## wurtzite Si0.5Ge0.5
PBEsol results
θD from the mean sound velocity: 452.3 K

## Ga2AlB3N6 [R3, No. 146], at 1.5 GPa
rev-vdW-DF2 results
calculated band gap Eg: 1.90 eV

## Zn2SSe [P-4m2], +1% biaxial strain in the (001) plane
Stillinger-Weber (force field) results
energy difference ΔE with respect to the unstrained lattice: 1.335 meV/atom
direction-averaged in-plane stress σip (positive for tension): 0.995 GPa

## Fe3CoB4 [Pm], -1.5% biaxial strain in the (001) plane
PBE results
magnetic moment per atom: 0.44 μB per atom

## SrCaMg4Bi4 [P2/m, No. 10]
SevenNet-l3i5 (machine-learned potential) results
bulk modulus K: 34 GPa

## MgZn3SSe2Te [Pm]
PBE results
volume: 24.9 Å^3/atom

## ordered W0.5Mo0.5S2 [P-6m2, No. 187], at 0.5 GPa
LDA results
calculated band gap Eg: 0.69 eV
observed: W0.5Mo0.5S2 (alloy, P63/mmc) at ambient pressure: band gap = 1.4 eV (photoluminescence at ambient conditions)

## CoNi3O4 [P2/m, No. 10], +0.75% [100] uniaxial strain
PBEsol results
magnetic moment per atom: 0.12 μB per atom

## half-Heusler LaPtBi [F-43m]
CHGNet 0.3.0 (machine-learned potential) results
volume: 28.2 Å^3/atom

## CaLaFe2O6 [Fm-3m]
PBE results
volume: 11.1 Å^3/atom
observed: CaLaFe2O6 (P-1): volume = 12.11 Å³/atom (diffraction)

## Ni12HgAl3 [P4/mmm, No. 123]
PET-OMat-S (machine-learned potential) results
lowest zone-center optical phonon frequency (negative if imaginary): 69.26 1/cm

## InGaAl2N4 [P3m1], -1% biaxial strain in the (0001) plane
PBE results
hole eff. mass (directional harmonic avg.): 0.646 m₀
energy difference ΔE with respect to the unstrained lattice: 2.823 meV/atom
direction-averaged in-plane stress σip (positive for tension): -3.689 GPa